PBEsol+D3(BJ) run on bcc P finished: density of electronic states g(E) within roughly 0.2 eV on either side of the Fermi level = 0.462 states/eV per atom, average band velocity magnitude at EF = 16.16 10⁵ m/s
LDA run on Ti5Mo3 (space group P4/mmm) finished: density of electronic states g(E) within roughly 0.2 eV on either side of the Fermi level = 1.549 states/eV per atom
MEAM (force field) run on MnNi5 (space group P-62m) finished: frequency of the lowest Γ-point optical mode (negative values denote imaginary frequencies) = 146.6 cm^-1
PBEsol run on NaZn2AlSe4 (space group I-42m) finished: calculated Eg (direct) = 1.528 eV
LDA run on VMo₂S₄ (space group C2/m) finished: net magnetic moment μ = 0.28 μB per atom
MACE-MPA-0 (machine-learned potential) run on Cs₂CdSnTeSe₃ (space group Cm) finished: bulk modulus B0 = 14 GPa
SevenNet-0 (machine-learned potential) run on GaAl₃As₂P₂ (space group Pm) finished: volume = 22.1 A^3/atom
PBEsol run on IrGe (space group Pnma) finished: volume = 15.5 A^3/atom; vs measured: volume 15.37 Å³/atom (diffraction)
optB88-vdW run on Sb₃Se₄ (space group P6₃/m) (remark: doubtful: it includes the strain energy of another functional's geometry) finished: E_f = -0.09 eV/atom
LAK run on RhCuAl3 (space group I4mm) finished: calculated E_gap = 0.00 eV
HSE12 run on YFeCd₅ (space group P4/mmm), biaxially strained by +1.6% in the (110) plane (remark: not the ground state) finished: calculated E_gap = 0.00 eV
DD-r2SCANH run on PbO (space group P6₃mc) finished: calculated E_gap = 2.78 eV; vs measured: PbO (phase not stated): band gap 2.8 eV
MACE-MPA-0 (machine-learned potential) run on LaNiO2 (space group R-3m) finished: elastic stiffness constant C44 = 37.74 GPa, Hill-averaged Poisson ratio = 0.339, isotropic aggregate VP = 5.763 km/s, speed of sound (shear waves, polycrystal) = 2.845 km/s, elastic Debye temperature θD = 357.1 K
M11 run on ScGe₂SbTe₅ (space group P3m1), biaxially strained by -2% in the (0001) plane finished: calculated Eg (direct) = 3.757 eV
HSE06 run on HfSn2S5Se (space group Cm), at 0.5 GPa finished: calculated E_gap = 1.37 eV
r²SCAN run on SrCu2SbF8 (space group P-1) finished: net magnetic moment μ = 0.08 μB per atom